Computed values

crystal	symmetry	functional	result	experimental value
Ca2Cu7Al3	No. 10	r²SCAN	total magnetic moment per atom 0.00 μ_B/atom	-
BaCo2Al9	P6/mmm	r²SCAN	elastic shear modulus 70 GPa; Young's modulus (Y) 167 GPa	-
2H-MoS2	No. 194	r²SCAN+rVV10	bulk modulus K 58 GPa	bulk modulus 53.4 GPa (powder, energy-dispersive synchrotron XRD in a diamond anvil cell)
As2I4	No. 2	HSE	computed direct gap E_g^dir 2.35 eV	-
Ca2Al2O5	No. 46	diffusion Monte Carlo on cohesion (with LDA's fixed nodes, against r²SCAN)	change in cohesive energy on going from DFT to diffusion QMC -0.07 eV atom⁻¹	-
LiNi2Ir	No. 65	r²SCAN	maximum local magnetic moment 0.46 Bohr magnetons; volume magnetization μ_0M 0.27 T; magnitude of the spin polarization at the Fermi level 31 %; E(lowest non-FM order) − E(FM) 10 meV per magnetic atom	-
LiFe3Ni12	No. 229	r²SCAN	bulk modulus K 192 GPa	-
Fe3Co(111) slab	No. 123	r²SCAN	E_vac − E_F 4.92 eV	-